DFT results

Experiment gives HfO2 (P21/c) a volume of 11.53 Å³/atom (diffraction). SevenNet-l3i5 (machine-learned potential) predicts that m-hafnium oxide has a volume of 11.7 Å³/atom.
r²SCAN+D3(BJ)-ATM gives N substituting for S in Rb2Cu2STe (space group Amm2) (1 in 6) a substitution energy of 3.87 eV.